Formula	Space group	Case	Theory	Remark	Result	measured
cubic Ga<sub>4</sub>Mn	Im-3m, #229	-1.5% uniaxial strain along [111]	SevenNet-0 (machine-learned potential)	-	volume 17.5 Å³/atom	-
monoclinic AlCo	P2/m, #10	-	PET-OMat-S (machine-learned potential)	-	energy of formation -0.43 eV/atom	AlCo (Pm-3m): formation enthalpy -26.4 kcal/mol (298 K)
tetragonal CoCuNi	I4mm, #107	-1% uniaxial strain along [110]	PET-OMat-S (machine-learned potential)	-	volume 11.1 Å³/atom	-
rhombohedral SSeSnZn	R3m, #160	-	DFT (LDA)	doubtful: the cell is unstable against strain in DFT	elastic constant C11 76.95 GPa; elastic constant C12 50.57 GPa; elastic constant C13 9.85 GPa; elastic constant C33 17.35 GPa; elastic constant C44 -2.80 GPa	-
cubic GaTi<sub>3</sub>	Fm-3m, #225	-	DFT (PBE)	doubtful: it includes the strain energy of another functional's geometry	energy relative to the P63/mmc structure 127.8 meV/atom	-
orthorhombic Al<sub>2</sub>HfO<sub>6</sub>Sr	Imm2, #44	-	DFT (PBE)	-	lattice constant a 5.384 Å; lattice constant b 7.528 Å; lattice constant c 5.265 Å; density 6.475 g/cm³; mean distance to the nearest neighbour 1.976 Å; shortest distance from Sr to its first shell of neighbours 2.319 Å	-
rhombohedral MoN<sub>3</sub>TaW	R3, #146	+4.5% biaxial strain in the (0001) plane	DFT (r2SCAN)	-	strain normal to the (0001) plane -2.513 %	-
InNaS	P4/mmm	-	SevenNet-0 (machine-learned potential)	-	lowest optical phonon at the zone centre (negative if imaginary) -60.67 cm⁻¹	-
anhydrite (CaO<sub>4</sub>S)	-	+0.5% biaxial strain in the (100) plane	HSE06@PBE	-	calculated band gap 8.06 eV	-
trigonal MoSe<sub>6</sub>SnW	P3m1, #156	-	rev-vdW-DF2	-	energy of formation -0.26 eV/atom	-
orthorhombic AlGa<sub>2</sub>Sb<sub>3</sub>	Imm2, #44	-	DFT (PBEsol)	-	shear modulus (Hill average) 30.44 GPa; Young's modulus (Hill average) 76.59 GPa	-
orthorhombic Co<sub>2</sub>Ge<sub>3</sub>Zr<sub>3</sub>	Cmcm, #63	-	DFT (PBE)	-	volume 16.5 Å³/atom	-
CuAu-type CuInSe<sub>2</sub>	-	at 0.5 GPa	PET-MAD-S 1.6 (machine-learned potential)	-	volume 24.4 Å³/atom	CuInSe2 (I-42d) at ambient pressure: volume 24.24 Å³/atom (diffraction)
tetragonal BaBi<sub>2</sub>Mn<sub>2</sub>	I4/mmm, #139	+3.6% biaxial strain in the (100) plane, other dimensions held	DFT (PBE)	-	largest spin moment on one atom 3.858 μB	BaBi2Mn2 (I4/mmm): ordered moment 3.83 μB (for Mn, at 4 K, by neutron diffraction, on a single crystal)
ferroelectric LiNbO<sub>3</sub>	-	-	DFT (PBEsol)	-	static permittivity 38.5	static permittivity 28 (single crystal, along polar axis)
cubic CoO	Fm-3m, #225	-	DFT (PBE)	not the ground state	volume 9.5 Å³/atom	volume 9.71 Å³/atom (diffraction)
trigonal CdSe<sub>2</sub>Zn	P3m1, #156	-	DFT (PBEsol)	without LO-TO splitting	top optical phonon 210 cm-1	-
ZrTiSi4	Amm2	+3% biaxial strain in the (001) plane	DFT (PBEsol)	-	calculated band gap 0.00 eV	-
InGaZnO4	R3m	-3.6% uniaxial strain along [0001], other dimensions held	BLYP	-	calculated smallest direct gap 1.236 eV	unstrained InGaZnO4 (R-3m): band gap 3.27 eV (powder, optical gap)
cubic P<sub>4</sub>ScY<sub>3</sub>	Pm-3m, #221	-	PET-MAD-S 1.6 (machine-learned potential)	-	volume 22.0 Å³/atom	-
CsCl-type CsH	Pm-3m	+2.25% shear strain between [110] and [001]	PBE0	-	calculated band gap 4.17 eV	CsH (Fm-3m): band gap 4.4 eV (at zero pressure)
trigonal Ga<sub>2</sub>Ge<sub>2</sub>O<sub>5</sub>	P-3m1, #164	-	rev-vdW-DF2	-	hole mass (harmonic mean over directions) 1.069 m_e	-
GdYAs2	R-3m	-	DFT (PBEsol)	-	net moment 1.74 μB/atom	-
AlN	-	freestanding sheet	DFT (PBE)	-	ionization energy 5.32 eV	-